First-principles data

Task: estimate the PW91 result for Ag1 Cl2 Na1 in P3m1, trigonal.
Answer: orientationally averaged effective hole mass (harmonic average) 1.476 m0

Task: estimate the r2SCAN+rVV10 result for Cl8 Sb1 Ta1 in P2, monoclinic (remark: doubtful).
Answer: conduction-band effective mass 2.31 m0

Task: estimate the PBE result for NbP in I41md.
Answer: atomic volume 16.0 Å³ per atom

Q: What does PBE give for NiAs-type titanium monoantimonide?
A: The density of electronic states g(E) within roughly 0.2 eV on either side of the Fermi level is 0.940 states/eV per atom and the average electron speed at the Fermi level is 2.434 10⁵ m/s.

Task: estimate the PBE result for O2 Pb1 S1 Ti1 in P4/mmm, tetragonal.
Answer: atomic volume 15.7 Å³ per atom

Q: What does CHGNet 0.3.0 (machine-learned potential) give for MgZnO2 in R-3m (+2.4% biaxial strain in the (0001) plane)?
A: The atomic volume is 10.2 Å³ per atom.

Q: What does PBE give for Mg1 Se2 Zn1 in P3m1, trigonal ([1-100] axis strained uniaxially by -1%)?
A: The strain energy Es is 0.457 meV atom⁻¹ and the uniaxial stress (tension positive) is -0.547 GPa.

Task: estimate the PBE0@PBE result for Na2TaNbO6 in Pm.
Answer: theoretical energy band gap 4.63 eV

Task: estimate the GFN1-xTB (tight binding) result for Ge1 Si1 in P63/mmc, hexagonal.
Answer: density of electronic states g(E) within roughly 0.2 eV on either side of the Fermi level 0.469 states/eV per atom, average electron speed at the Fermi level 6.433 10⁵ m/s and ΔE (vs. Cm phase) 384.7 meV atom⁻¹

Task: estimate the PBEsol result for Co3 Fe5 in Im-3m, cubic (+3% equibiaxial strain in (111)).
Answer: density of electronic states g(E) within roughly 0.2 eV on either side of the Fermi level 0.458 states/eV per atom, DOS spin polarization near EF -29.22 %, highest spin magnetic moment among all atomic sites 2.694 Bohr magnetons and half-trace of the in-plane stress tensor (compression negative) 12.57 GPa

Q: What does WC give for hexagonal lanthanum oxide in P-3m1, trigonal (-0.75% equibiaxial strain in (10-10)) (remark: doubtful)?
A: The conduction-band effective mass is 1.32 m0.

Task: estimate the PBE result for a sheet of WSSe (-2% biaxial strain in its plane).
Answer: mean nearest-neighbour distance 2.452 Å, geometric thickness (center to center of the outermost atoms) 3.301 Å, minimum first-shell distance around W 2.413 Å and longest W–X distance (X = first-shell neighbor) 2.531 Å

Q: What does mBJ give for Ba1 O9 Sr2 Ti3 in P-3m1, trigonal (+1% equibiaxial strain in (0001)) (remark: doubtful: the result may have an error that comes from the set-up or the analysis)?
A: The conduction-band effective mass is 0.79 m0.

Task: estimate the CHGNet 0.3.0 (machine-learned potential) result for cubic lithium bismuthide (-1.2% equibiaxial strain in (001)).
Answer: atomic volume 19.8 Å³ per atom

Q: What does rev-vdW-DF2 give for Hf1 S4 Sn1 in P-3m1, trigonal?
A: The atomic volume is 22.5 Å³ per atom.

Task: estimate the optB88-vdW result for cubic BaSnO3 in Pm-3m.
Answer: B0 116 GPa
In experiments on BaSnO3 (Pm-3m), the bulk modulus is 145.8 GPa (polycrystal, 95% dense, ultrasonic pulse-echo).